First-principles data

PBEsol run on rock-salt CaS finished: isotropic Poisson ratio (VRH) = 0.223, aggregate compressional wave velocity VP = 6.627 km/s, aggregate shear-wave velocity VS = 3.957 km/s, elastic Debye temperature θD = 462.5 K
PBEsol run on antifluorite Li2O, at 5 GPa finished: isotropic Poisson ratio (VRH) = 0.190, aggregate compressional wave velocity VP = 9.870 km/s, aggregate shear-wave velocity VS = 6.109 km/s, elastic Debye temperature θD = 1019 K
PET-OMAD-S (machine-learned potential) run on B2 ScCd (space group Pm-3m) finished: isotropic Poisson ratio (VRH) = 0.313, aggregate compressional wave velocity VP = 4.209 km/s, aggregate shear-wave velocity VS = 2.196 km/s, elastic Debye temperature θD = 264.6 K
PBEsol run on rock-salt LiCl (space group Fm-3m) finished: isotropic Poisson ratio (VRH) = 0.223, aggregate compressional wave velocity VP = 5.569 km/s, aggregate shear-wave velocity VS = 3.323 km/s, elastic Debye temperature θD = 432.8 K; vs measured: Poisson's ratio 0.248 (rock salt, 295 K, Hill average of single-crystal constants, ultrasonic pulse), longitudinal speed of sound 5.273 km/s (rock salt, 295 K, Hill average of single-crystal constants, ultrasonic pulse), transverse speed of sound 3.06 km/s (at 298 K), Debye temperature 422 K
PBEsol run on HfAu2Al (space group Fm-3m) finished: isotropic Poisson ratio (VRH) = 0.424, aggregate compressional wave velocity VP = 3.686 km/s, aggregate shear-wave velocity VS = 1.336 km/s, elastic Debye temperature θD = 174.2 K
PBEsol run on NaCl-type BaTe, under uniaxial strain of +0.75% in the [110] direction finished: isotropic Poisson ratio (VRH) = 0.265, aggregate compressional wave velocity VP = 3.258 km/s, aggregate shear-wave velocity VS = 1.843 km/s, elastic Debye temperature θD = 175.5 K
PBEsol run on cubic SnMg2, at 0.5 GPa finished: isotropic Poisson ratio (VRH) = 0.238, aggregate compressional wave velocity VP = 4.819 km/s, aggregate shear-wave velocity VS = 2.827 km/s, elastic Debye temperature θD = 318.1 K; vs measured: SnMg2 (Fm-3m) at ambient pressure: Debye temperature 240 K (300 K)
PBEsol run on rock-salt PbTe (space group Fm-3m) finished: isotropic Poisson ratio (VRH) = 0.247, aggregate compressional wave velocity VP = 3.127 km/s, aggregate shear-wave velocity VS = 1.812 km/s, elastic Debye temperature θD = 185.8 K; vs measured: Poisson's ratio 0.26, longitudinal speed of sound 2910 m/s (rock-salt, ultrasonic), transverse speed of sound 1600 m/s (NaCl type), Debye temperature 125 K (cubic, single crystal)
PBEsol run on A15 GaMo3 finished: isotropic Poisson ratio (VRH) = 0.282, aggregate compressional wave velocity VP = 6.475 km/s, aggregate shear-wave velocity VS = 3.570 km/s, elastic Debye temperature θD = 482.0 K
r2SCAN run on C15 V2Ta (space group Fd-3m) finished: isotropic Poisson ratio (VRH) = 0.423, aggregate compressional wave velocity VP = 4.900 km/s, aggregate shear-wave velocity VS = 1.793 km/s, elastic Debye temperature θD = 246.0 K; vs measured: Poisson's ratio 0.375 (300 K, resonant ultrasound spectroscopy), Debye temperature 295 K (polycrystal, from elastic constants, resonant ultrasound spectroscopy)
LDA run on antifluorite Li2Se finished: isotropic Poisson ratio (VRH) = 0.204, aggregate compressional wave velocity VP = 5.025 km/s, aggregate shear-wave velocity VS = 3.063 km/s, elastic Debye temperature θD = 392.2 K
PBEsol run on zinc-blende InP (space group F-43m), -1.2% uniaxial strain along [111] finished: isotropic Poisson ratio (VRH) = 0.298, aggregate compressional wave velocity VP = 4.816 km/s, aggregate shear-wave velocity VS = 2.584 km/s, elastic Debye temperature θD = 292.8 K; vs measured: InP (zincblende, F-43m): Poisson's ratio 0.369 (single crystal, 300 K, stress and transverse strain within {111} plane, from measured elastic constants, ultrasonic wave velocities); unstrained InP (F-43m): transverse speed of sound 3.08 km/s; unstrained InP (zincblende, F-43m): longitudinal speed of sound 5.13 km/s (300 K), Debye temperature 321 K (0 K)
PBEsol run on Cu3Au-type Ir3Ta finished: isotropic Poisson ratio (VRH) = 0.235, aggregate compressional wave velocity VP = 5.579 km/s, aggregate shear-wave velocity VS = 3.284 km/s, elastic Debye temperature θD = 442.7 K
PBEsol run on rock-salt KI, at 3 GPa finished: isotropic Poisson ratio (VRH) = 0.357; vs measured: KI (Fm-3m) at ambient pressure: Poisson's ratio 0.3
PBEsol run on B2 AlOs finished: isotropic Poisson ratio (VRH) = 0.283, aggregate compressional wave velocity VP = 5.654 km/s, aggregate shear-wave velocity VS = 3.112 km/s, elastic Debye temperature θD = 434.4 K
PBEsol run on antifluorite Na2S (space group Fm-3m) finished: isotropic Poisson ratio (VRH) = 0.243, aggregate compressional wave velocity VP = 5.353 km/s, aggregate shear-wave velocity VS = 3.118 km/s, elastic Debye temperature θD = 362.3 K